Calculated properties

L12 AlZr3 / SCAN / formation energy per atom -0.3 eV atom⁻¹
Cu2O2Pb (space group C2/c) / r2SCAN+D3 / formation energy per atom -0.8 eV atom⁻¹
Fe3Y (space group R-3m) / PBE+D3 / net spin moment 1.3 μB/atom [measured: saturation moment per atom = 1.25 μB]
SrIn2O4 (space group Pnma), on the r2SCAN structure / CAM-B3LYP / calculated smallest direct gap 6.54 eV [measured: band gap = 3.8 eV (orthorhombic, powder, UV-vis diffuse reflectance)]
rock-salt BaS (space group Fm-3m) / optB88-vdW / stiffness matrix element C33 104 GPa / stiffness matrix element C44 17.9 GPa / stiffness matrix element C66 17.9 GPa
Li2O3Si (space group Cmc21) / MS2 / average volume per atom 10 A^3/atom [measured: volume = 9.83 Å³/atom (298 K, diffraction)]
Ag2MoO4 (space group Fd-3m) / B3LYP (remark: the highest of several) / zone-center LO phonon frequency 873 cm⁻¹
marcasite-type OsSb2 / revPBE+D3 / average volume per atom 21 A^3/atom [measured: volume = 20.95 Å³/atom (diffraction)]
B3 BeTe / HSE06+D3 / lattice parameter a 5.542 Å [measured: a = 5.61 Å (sphalerite)]
bertrandite Be4H2O9Si2 / rVV10 / bulk modulus B 74 GPa [measured: bulk modulus = 72 GPa (bertrandite, high-pressure X-ray diffraction)]
beta-AgI, after r2SCAN+rVV10 structural relaxation / LC-ωPBE / calculated energy gap 7.3 eV [measured: band gap = 2.8 eV (wurtzite, 300 K)]
Dy3Ga5O12 (space group Ia-3d) / r2SCANh / formation energy per atom -2.9 eV atom⁻¹